Nitrogen on the oxygen site (4-fold site) in tetragonal strontium nickel molybdate (16.7% N) was studied in PBE0, where its calculated widest gap in the density of states around E_F equals 1.464 eV, its calculated E_LUMO − E_HOMO equals 1.464 eV, its total spin moment m_s of the cell equals 1 μ_B and its largest atomic spin magnetic moment equals 0.967 μ_B. As measured, Sr2NiMoO6 (I4/m) has a band gap of 2.1 eV (nanostructure, optical absorption).
A neutral N vacancy (site 4 of 4) in Sn3N4 (P31c) (28-atom cell) was studied in PBEsol, where its mean outward relaxation of the nearest neighbours around the defect equals -0.096 angstrom and its maximum displacement of a host atom from its unrelaxed position equals 0.117 angstrom.
Within LDA, a (11-20) slab of GaInAsBi (P3m1) (8.7 Å film) is found to have a mean nearest-neighbour (NN) spacing of 2.531 angstrom, a vertical distance between the film's topmost and bottommost nuclei of 7.258 angstrom and a shortest interatomic distance of 2.388 angstrom.
A (100) slab of HfW (Cmmm) (10.0 Å film) was studied in r²SCAN, where its workfunction equals 3.68 eV.
Within PBEsol, LiCu2VS4 (P-42m) is found to have a mean atomic volume of 21.0 Å3/atom.
Neutral interstitial fluorine in HInO2 (Pmn2_1) (32-atom cell, from the pure elements) was studied in vdW-DF2 (remark: doubtful: it includes the strain energy of another functional's geometry), where its defect formation enthalpy ΔH_f equals 1.17 eV.
wurtzite cadmium selenide was studied in PBE (remark: doubtful: it includes the strain energy of another functional's geometry), where its heat of formation equals -0.62 eV/atom. In experiments on CdSe (P63mc), the formation enthalpy is -0.74157 eV/atom (α, 298 K).
The (100) surface of β-Sn (I41/amd) (14.5 Å film) was studied in PBE+SOC, where its workfunction equals 3.96 eV. As measured, the (100) surface of Sn (I41/amd) has a work function of 4.4 eV ((100) face).
A (001) slab of α-cristobalite silicon dioxide (5.3 Å film) was studied in PBE, where its surface energy σ equals 1.91 J m-2. When SiO2 (phase not stated) is measured, the mean surface energy is 0.3 J/m².
Within LDA, tellurium on the bromine site in ordered NaBr0.75Cl0.25 (Pm-3m) (16.7% Te) is found to have a total spin moment m_s of the cell of 1 μ_B and a largest atomic spin magnetic moment of 0.473 μ_B.
Within PBEsol, a (10-10) slab of Ti2HfCN2 (P-3m1) (10.7 Å film) is found to have a workfunction of 4.03 eV.
A two-dimensional crystal of rhombohedral antimony triiodide (2 layers) was studied in HSE06, where its E_vac − E_CBM equals 3.81 eV.
Gold on the zinc site in BeZnO2 (I-42d) (1 in 10) was studied in PBE, where its total spin moment m_s of the cell equals 1 μ_B and its largest atomic spin magnetic moment equals 0.345 μ_B.
Within PBE0, phenacite-type germanium(IV) nitride is found to have a calculated widest gap in the density of states around E_F of 4.145 eV and a calculated E_LUMO − E_HOMO of 4.145 eV.
Within PBEsol, arsenic on the silicon site (next to 5 Si, 3 Ta and 2 Ti) in Ta3TiSi8 (C222) (12.5% As) is found to have a D(E) averaged from about 0.4 eV below to about 0.4 eV above E_F of 0.342 states/eV per atom.
The (11-20) surface of GaAl4P4As (R3m) (3.9 Å film) was studied in SCAN (remark: doubtful: it includes the strain energy of another functional's geometry), where its surface energy σ equals 0.78 J m-2.
A (111) slab of cuprite (copper(I) oxide) (7.5 Å film) was studied in HSE03, where its calculated energy gap equals 1.65 eV. Experimentally, bulk Cu2O (cuprite, Pn-3m) has a band gap of 2.1 eV.
Within PET-OMAD-S (machine-learned potential), In8TeSeS6 (Cm) (remark: doubtful: it relaxed to a cell whose proportions differ from the given one's by over 8%) is found to have a mean atomic volume of 24.7 Å3/atom.
A (001) slab of CoFe (Imma) (7.9 Å film) was studied in SevenNet-l3i5 (machine-learned potential), where its surface energy σ equals 2.63 J m-2.
LiAg (R-3m) was studied in PET-OMat-S (machine-learned potential), where its compression modulus equals 39 GPa.
A (111) slab of cobalt (Fm-3m) (10.0 Å film) was studied in PBE (remark: doubtful: it includes the strain energy of another functional's geometry), where its surface energy σ equals 2.10 J m-2. Measurements on Co (Fm-3m) find a mean surface energy of 1.95 J/m² (solid at melting point).
Within PBEsol, platinum on the copper site (site 2 of 2) in Ni3Cu3Sn2 (Pmm2) (1 in 12) is found to have a lattice constant a of 4.280 angstrom, a unit cell dimension b of 5.361 angstrom, a c of 4.582 angstrom, an average distance from the dopant site to its 12 nearest neighbors of 2.696 angstrom and a per-atom volume change ΔV/V_0 of 0.983 %.
Within r²SCAN+D3(BJ), AgP2BiSe6 (R-3) is found to have a lattice constant a of 6.662 angstrom, a c of 39.96 angstrom, a density ρ of 5.531 g/cm^3, a mean nearest-neighbour (NN) spacing of 2.325 angstrom and a mean layer spacing of 6.659 angstrom. Experiment gives AgP2BiSe6 (R-3) a = 6.644, c = 39.636 Å (powder X-ray diffraction).
A sheet of alpha-SnO (P4/nmm) (2 layers) was studied in PBE+D3(BJ), where its cleavage energy equals 0.58 J m-2.